| Crystal | Symmetry | System | Theory | Remark | Result | experimental value |
|---|---|---|---|---|---|---|
| mercury telluride (HgTe) | P63/mmc | - | HSE | doubtful: it relaxed to a cell whose proportions differ from the given one's by over 8% | D(E) averaged from about 0.2 eV below to about 0.2 eV above EF 0.195 states/eV per atom; average band velocity magnitude at EF 1.764 10⁵ m/s | - |
| IrRhNiAg intermetallic | Cmm2 | - | LDA | - | D(E) averaged from about 0.2 eV below to about 0.2 eV above EF 1.653 states/eV per atom; average band velocity magnitude at EF 2.618 10⁵ m/s; maximum spin magnetic moment on a single atom 0.000 μ_B | - |
| indium gallium selenide (InGaSe3) | P63/mmc | - | HSEsol | - | calculated band-gap energy 0.0 eV | - |
| zirconium aluminum silicide (Zr6AlSi) | P-6m2 | - | PET-OMAD-S (machine-learned potential) | without LO-TO splitting | ω_max(Γ) 298 1/cm | - |
| thallium iridium bromide (Tl2IrBr5) | P4/mmm | - | MACE-MPA-0 (machine-learned potential) | - | volume 35 Å³/atom | - |
| La8Ga6AlTl | Fmm2 | - | r²SCAN | doubtful: it includes the strain energy of another functional's geometry | enthalpy of formation -0.6 eV atom⁻¹ | - |
| yttrium hafnium titanium oxide (Y4Hf3Ti3O18) | Cm | - | GW (G₀W₀@r2SCAN) | - | calculated direct gap Eg,dir 4.419 eV | - |
| NbRh5 intermetallic | Cmmm | -2.4% biaxial strain in the (010) plane | r²SCAN | - | longest Nb bond length in the first coordination shell 2.747 Å; (010) out-of-plane strain 2.364 % | - |
| ferroelectric orthorhombic ZrO2 | - | +3% biaxial strain in the (010) plane | r²SCAN | - | volume 12 Å³/atom | unstrained ZrO2 (Pca21): volume = 11.28 Å³/atom (diffraction) |
| NiCuAl | Imma | at 3 GPa | LDA | - | D(E) averaged from about 0.2 eV below to about 0.2 eV above EF 0.478 states/eV per atom | - |
| corundum-type In2O3 | - | - | PBEsol+D3 | - | calculated direct gap Eg,dir 1.188 eV | In2O3 (Ia-3): band gap = 2.6 eV |
| Ni8AuInSn2 intermetallic | P3m1 | at 16 GPa | GGA-PBEsol | - | D(E) averaged from about 0.4 eV below to about 0.4 eV above EF 0.744 states/eV per atom | - |
| CaC2-II | C2/c | - | PET-MAD-S 1.6 (machine-learned potential) | - | energy per atom referenced to the I4/mmm structure -13.32 meV atom⁻¹ | - |
| α-NO2 | - | - | TASK | - | lowest photon energy hν with α ≥ 10 μm⁻¹ 4.667 eV; reflectance at 589 nm 8.937 %; n at 589 nm 1.853; extinction coefficient at 589 nm 0.000; n at 193 nm 0.470; extinction coefficient at 193 nm 1.531 | - |
| calcium chromium cobalt carbide (CaCrCoC2) | I-4m2 | - | MS-PBEl | - | D(E) averaged from about 0.2 eV below to about 0.2 eV above EF 0.383 states/eV per atom; spin polarisation in the vicinity of the Fermi level 13.27 %; maximum spin magnetic moment on a single atom 1.477 μ_B | - |
| rubidium rhodium sulfide (RbRhS2) | R-3m | - | r²SCAN | - | effective mass of electrons 0.40 m_0 | - |
| lanthanum chromium copper phosphide (La2CrCu3P4) | P-4m2 | - | optB88-vdW | - | spin polarisation in the vicinity of the Fermi level 2.28 %; maximum spin magnetic moment on a single atom 3.445 μ_B | - |
| yttrium manganese nickel phosphide (Y2MnNi4P3) | P-4m2 | - | GGA-PBEsol | - | elastic stiffness constant C13 124.7 GPa; elastic stiffness constant C33 221.5 GPa; elastic stiffness constant C44 87.68 GPa; maximum spin magnetic moment on a single atom 2.875 μ_B; νH 0.297; longitudinal wave speed cL in a polycrystal 6.177 km s⁻¹ | - |
| barium strontium rhodium oxide (BaSrRh2O6) | P3m1 | - | HSE | doubtful: it includes the strain energy of another functional's geometry | enthalpy of formation -1.7 eV atom⁻¹ | - |
| Hf3PtS6Se2 | P3m1 | - | MACE-MPA-0 (machine-learned potential) | doubtful: it includes the strain energy of another functional's geometry | enthalpy of formation -1.2 eV atom⁻¹ | - |
| hafnium tungsten cobalt germanide (Hf3WCo2Ge3) | Amm2 | - | rSCAN | - | D(E) averaged from about 0.2 eV below to about 0.2 eV above EF 0.508 states/eV per atom | - |
| LiTaO3 | Cmmm | - | HSE | - | volume 13 Å³/atom | LiTaO3 (R3c): volume = 10.56 Å³/atom (diffraction) |
| Na2Bi2O2SSe | P4mm | - | GW (G₀W₀@r2SCAN) | - | calculated band-gap energy 2.0 eV | - |
| yttrium gallium garnet (Y3Ga5O12) | - | - | r²SCAN | - | Voigt–Reuss–Hill shear modulus 89.99 GPa; VRH-averaged elastic modulus E 230.6 GPa; elastic stiffness constant C11 288.1 GPa; elastic stiffness constant C12 119.3 GPa; elastic stiffness constant C44 93.90 GPa | shear modulus = 92 GPa (garnet, single crystal, average from measured elastic constants, Brillouin scattering), Young's modulus = 235 GPa (garnet, single crystal, average from measured elastic constants, Brillouin scattering), C11 = 287 GPa (single crystal), C12 = 116 GPa (single crystal), C44 = 95.5 GPa (garnet, single crystal, 300 K) |